Computed values

formula; symmetry; case; functional; result; experimental value
AgOsO₃; R3̄c; -; r²SCAN; E_form -0.75 eV atom⁻¹; -
Ti₃TlN; Pm3̄m; -; PBE; volume 14.9 Å3/atom; -
Mg₃Cd₄TeS₆; R3; -; r2SCAN+rVV10; computed band gap 2.24 eV; -
LaAuTe; P6̄2m; -; PBE; "calculated density 8.77 g/cc; energy above the convex hull of competing phases 44 meV/atom; E_coh 4.39 eV atom⁻¹"; -
ScAuSi; F4̄3m; -; r²SCAN; volume 19.4 Å3/atom; ScAuSi (P-6m2): volume 17.42 Å³/atom (diffraction)
NiBe₂B; Fm3̄m; -; PBE; total magnetic moment per atom 0.00 μB per atom; -
Co₅(PO₄)₃; P1; -; r²SCAN; volume 13.8 Å3/atom; -
Sr₂WO₄F₂; P1̄; -; r²SCAN; volume 15.4 Å3/atom; -
Mn3Pd2Pt; P4/mmm; -; PBE; "largest site-resolved magnetic moment 3.79 μB; saturation magnetization 0.00 T; Fermi-level spin polarization magnitude 0.0 %; FM stabilisation energy against the most favourable competing order -284 meV per magnetic atom"; -
K₂CuSb; Cmcm; compare: mixture; BEEF-vdW against the same mixture; BEEF-vdW energy relative to the mixture of competing phases -42 meV/atom; -
RbLi₂P; Pmmn; gap: HSE06, wavelength: 589, thickness: 500; an independent-particle absorption spectrum (r2SCAN, shifted to HSE06's gap); "computed blueshift of the optical absorption onset from the electronic band gap 0.54 eV; 589 nm refractive index 2.63; birefringence (λ = 589 nm) 0.318"; -
YCuS₂; P2₁2₁2₁; -; r2SCAN+rVV10; volume 19.8 Å3/atom; YCuS2 (Pnma): volume 21.06 Å³/atom (diffraction)
Cs₂NaLuI₆; Fm3̄m; -; r2SCAN+rVV10; "calculated density 4.69 g/cc; energy above the convex hull of competing phases 11 meV/atom; E_coh 3.25 eV atom⁻¹"; -
CoVO3; Cc; -; r2SCAN linear response; Curie-Weiss temperature from linear response -120 K; CoVO3 (ilmenite type, triclinic, P-1): Curie-Weiss temperature -22 K (corrected for atomic diamagnetism, Curie-Weiss fit)
MoPt₃; Pmmn; compare: mixture; BEEF-vdW; "DFT formation energy E_form (BEEF-vdW) -0.257 eV atom⁻¹; BEEF-vdW ensemble standard deviation of the formation energy 0.088 eV atom⁻¹; uncertainty in the energy above the competing-phase mixture 6 meV/atom; fraction of the ensemble in which it is lower in energy than the mixture of competing phases 0.0 %"; -
Zr₂RuPd; Fm3̄m; -; PBE; K0 159 GPa; -
LiHg2InTe4; I-42m; -; r2SCAN+rVV10; volume 33.6 Å3/atom; -
HfRe; Pm-3m; -; r²SCAN; total magnetic moment per atom 0.00 μB per atom; -
C₂N₄S₂; P2₁/c; -; r2SCAN+D4; volume 16.4 Å3/atom; -
OH3Cl; R3m; -; PBE; computed band gap 5.48 eV; -
MnReO₄; P1̄; -; r²SCAN; "calculated density 7.90 g/cc; E_coh 5.53 eV atom⁻¹; Fermi-level density of states 0.152 per eV per atom"; -
thallium indium disulfide-III; P6₃/mmc; -; PBE; E_form -0.53 eV atom⁻¹; -
RbLiS; P4/nmm; -; r²SCAN; total magnetic moment per atom 0.00 μB per atom; -
VNiP; P6̄2m; double counting: fixed, kelvin: 600; PBEsol+DMFT at 600 K with a fixed double counting; percentage of magnetic-ion-derived states at the poorer edge of the DMFT gap Eg, reported as 0 if Eg is zero or set by a wide band 0.0 %; -
gallium orthophosphate; C2/m; -; PBE; "calculated density 4.35 g/cc; energy above the convex hull of competing phases 141 meV/atom; E_coh 5.06 eV atom⁻¹"; GaPO4 (trigonal (quartz form), P3121): density 3.54 g/cm³ (X-ray density)
AgMnCl₃; R3̄; -; r2SCAN+U+rVV10; E_form -1.21 eV atom⁻¹; -
MgGe(BO₃)₂; P2/c; -; HSE06; computed minimum direct band gap 5.59 eV; -
Hg₂OI; P2/m; -; HSE06; computed band gap 2.35 eV; -
LuMg₃; Fm3̄m; -; r²SCAN; E_form -0.03 eV atom⁻¹; -
ZnCo₂Se₄; Fd3̄m; -; r²SCAN; "shear modulus of elasticity 50 GPa; E-modulus 127 GPa"; -
BaBe₄O₅; C2; -; r2SCANh; E_form -2.94 eV atom⁻¹; -
MnFeO₃; Ibca; -; r2SCAN+U; E_form -1.84 eV atom⁻¹; -